With SevenNet-l3i5 (machine-learned potential), we obtain for PbGe4 [I-4m2] (biaxially strained by +1.2% in the (001) plane) a volume of 28 Å³/atom.

With GW (G₀W₀@PBE), we obtain for α-NaOH [Cmcm] a calculated smallest direct gap of 5.722 eV.

With PBE, we obtain for TaSbS5 [I4mm] an energy of formation of -0.2 eV/atom.

With PBE, we obtain for RuNiAl2 [P4/mmm] (biaxially strained by -1% in the (110) plane) a density of states within about 0.2 eV of the Fermi level of 0.344 states/eV per atom and a mean Fermi velocity of 5.386 10⁵ m/s.

With PBE0@PBE, we obtain for LiNbO3-type MgSnO3 (uniaxial [0001] strain of -2%) a calculated smallest direct gap of 4.852 eV.

With r²SCAN, we obtain for GeSiO4 [C2] (uniaxial [001] strain of +4.5%) a uniaxial stress, positive in tension of -0.605 GPa.

With MACE-MPA-0 (machine-learned potential), we obtain for PtPdCo2Si4 [Pm] a volume of 13 Å³/atom.

With GW (G₀W₀@PBE), we obtain for In2GaAlN4 [Cm] (+2% uniaxial strain along [100]) a calculated band gap of 1.3 eV.

Calculations on YNbO4 [P-4m2] (at a pressure of 8 GPa) with PBEsol (remark: doubtful) yield a mean electron mass of 0.60 m_e.

Calculations on wurtzite AlSb (biaxially strained by +1% in the (11-20) plane) with HSE06 yield a calculated smallest direct gap of 1.456 eV. In the lab, unstrained AlSb (F-43m) shows a smallest direct gap of 2.22 eV.

Calculations on HfSnS4 [P-3m1] (at the lattice parameters of HfSnSe4) with PBE+D3(BJ) yield a mean distance to the nearest neighbour of 2.598 Å and a mean distance from the S site to its 3 nearest neighbours of 2.598 Å.

Calculations on magnetite (Fe3O4) (biaxially strained by +0.8% in the (001) plane) with PBEsol yield a largest spin moment on one atom of 3.358 μB, an energy relative to the unstrained cell of 0.873 meV/atom and a mean in-plane stress, positive in tension of 1.671 GPa. As measured, unstrained Fe3O4 (Fd-3m) has an ordered moment of 3.7 μB (powder, for Fe, 298 K, B (octahedral) site, room temperature uncertain).